SnCdAg2Se2S2 (#5), Ni at an interstitial site (Ni_i) by r2SCAN+rVV10, against HSE06's band edges -> defect's donor level, below the conduction-band bottom 0.18 eV, defect's deepest level, from the nearer band edge 0.24 eV
CsCuHfSe3 (Cmcm) by HSE06 -> theoretical band gap 1.1 eV [measured: band gap = 1.2 eV (powder, diffuse reflectance)]